DFT results

ordered Zr0.5Ti0.5GeSi (F222) | AM05 (remark: doubtful: it includes the strain energy of another functional's geometry) | energy of mixing from TiGeSi and ZrGeSi in the F222 structure 28.53 meV/atom
TiAl4 (C2/m) | DFT-PBE | volume 16 Å³/atom
VNbSe4 (100) (Cmmm), slab thickness = 8.7 Å | DFT-PBEsol (remark: doubtful) | net magnetic moment 0.2 μB/atom
ordered Ge0.5Si0.5O2 (100) (Cmmm), slab thickness = 6.1 Å | DFT (LDA) | electron affinity 5.4 eV
SnGe10Si (Pm), neutral germanium vacancy (V_Ge) (site 10 of 10), supercell of 24 atoms | DFT-PBEsol | density of states within about 0.4 eV of the Fermi level 0.214 states/eV per atom
CuAl2S4, Sn substituting for Al (4-fold site) in a sheet, 1 in 8 | AM05 (remark: doubtful) | work function 6.6 eV
ScCu2AlO4 (C2/m), (010) surface, 6.1 Å film | MACE-MPA-0+D3(BJ) (machine-learned potential) | surface energy 1.2 J/m2
VTiSi2 (Cmmm), Y substituting for V, 1 in 8 | DFT (r2SCAN) | density of states within about 0.4 eV of the Fermi level 0.653 states/eV per atom
tetragonal thallium indium diselenide (101) (I4/mcm), slab thickness = 10.4 Å | DFT-PBEsol | mean distance to the nearest neighbour 2.692 Å | distance between the film's outermost nuclei 8.604 Å | shortest distance between two atoms 2.441 Å
β-PbO (Pbcm), Sb substituting for Pb, 1 in 16 | DFT (r2SCAN) (remark: doubtful: it includes the strain energy of another functional's geometry) | substitution energy 1.1 eV
LiPd2Cu (110) (Fm-3m), slab thickness = 8.5 Å | DFT-PBEsol (remark: doubtful) | density of states within about 0.2 eV of the Fermi level 0.548 states/eV per atom
K2PdC2 (P-3m1), neutral carbon vacancy (V_C), supercell of 30 atoms | PBE0@PBE | computed widest gap near the Fermi level 2.510 eV | computed gap between filled and empty levels 2.510 eV | net spin moment of the cell 2 μB | largest spin moment on one atom 0.383 μB; vs measured: K2PdC2 (P-3m1): optical gap = 2.55 eV (at the absorption edge's inflection point, at an unstated temperature, by diffuse reflectance, on a powder)